Simulation summary

Calculations on IF<sub>3</sub> (space group Cmc2<sub>1</sub>, no. 36) (P = 1 GPa) with rVV10 yield a V/N of 16.4 Å³ per atom.
Calculations on BaSrH<sub>2</sub>N<sub>2</sub> (space group Amm2, no. 38) with MACE-MPA-0 (machine-learned potential) yield a V/N of 17.2 Å³ per atom.
Calculations on WPd<sub>2</sub> (space group Immm, no. 71) with optPBE-vdW yield a V/N of 15.3 Å³ per atom.
With LDA, we obtain for Pb<sub>3</sub>Hg<sub>2</sub>SeTe<sub>4</sub> (space group R-3m, no. 166) a V/N of 28.8 Å³ per atom.
Calculations on Sr<sub>5</sub>AsP<sub>7</sub> (space group Cm, no. 8) with PBEsol yield a V/N of 25.4 Å³ per atom.
With HSE06, we obtain for Mg<sub>2</sub>Cd<sub>4</sub>S<sub>3</sub>Se<sub>3</sub> (space group Cm, no. 8) a V/N of 20.8 Å³ per atom.
With HISS, we obtain for AlGa<sub>3</sub>P<sub>3</sub>As (space group R3m, no. 160) a V/N of 20.7 Å³ per atom.
Calculations on LiTiRhPb (space group F-43m, no. 216) with rev-vdW-DF2 yield a V/N of 16.1 Å³ per atom.
Calculations on MoPd<sub>5</sub> (space group P-62m, no. 189) with PBEsol yield a V/N of 14.5 Å³ per atom.
With r2SCAN+rVV10, we obtain for V<sub>2</sub>CoSi<sub>2</sub> (space group Immm, no. 71) a V/N of 12.3 Å³ per atom.
Calculations on Cs<sub>3</sub>Rb<sub>2</sub>AuSb<sub>2</sub> (space group R-3m, no. 166) with r2SCAN+D3(BJ)-ATM yield a V/N of 42.4 Å³ per atom.
Calculations on L12 PtNi<sub>3</sub> ((110) plane strained biaxially by +1%) with PET-OMat-S (machine-learned potential) yield a V/N of 12.3 Å³ per atom.
With HSE06, we obtain for Zr2CuZn (space group P4/mmm) a V/N of 18.0 Å³ per atom.
With PBEsol, we obtain for Li<sub>6</sub>AsP (space group P-6m2, no. 187) a V/N of 15.0 Å³ per atom.
With HSEsol, we obtain for FePt<sub>2</sub>Ni (space group P4/mmm, no. 123) a V/N of 13.4 Å³ per atom.
With r2SCAN, we obtain for TaW<sub>3</sub> (space group Immm, no. 71) a V/N of 16.3 Å³ per atom.
With r2SCAN, we obtain for TiNbVW (space group F-43m, no. 216) a V/N of 15.9 Å³ per atom.
Calculations on Cu<sub>10</sub>CoNi (space group I4/mmm, no. 139) with PET-OMat-S (machine-learned potential) yield a V/N of 11.6 Å³ per atom.
Calculations on Ge<sub>3</sub>Si<sub>2</sub> (space group R-3m, no. 166) ((0001) plane strained biaxially by +4.5%) with Tersoff (force field) yield a V/N of 23.1 Å³ per atom.
Calculations on ZnS (space group R3m, no. 160) with LDA yield a V/N of 18.7 Å³ per atom. In experiments on ZnS (10-layer polytype, P63mc), the volume is 19.76 Å³/atom (diffraction).
Calculations on Hf<sub>5</sub>Ga<sub>2</sub>C<sub>3</sub> (space group R-3m, no. 166) (P = 4 GPa) with PBEsol yield a V/N of 14.9 Å³ per atom.
Calculations on AgInTe2 (space group I-42d) (at 1.5 GPa) with PET-MAD-S 1.6 (machine-learned potential) yield a V/N of 32.9 Å³ per atom. Experiment gives AgInTe2 (I-42d) at ambient pressure a volume of 33.02 Å³/atom (diffraction).
Calculations on Rb4HCl2Br (space group P2/m) (-0.5% uniaxial strain along [100]) with PET-OMAD-S (machine-learned potential) yield a V/N of 34.8 Å³ per atom.
With PBEsol+D3(BJ), we obtain for CaF2 (space group Fm-3m) a V/N of 13.1 Å³ per atom. Measurements on it find a volume of 13.50 Å³/atom (100 K, diffraction).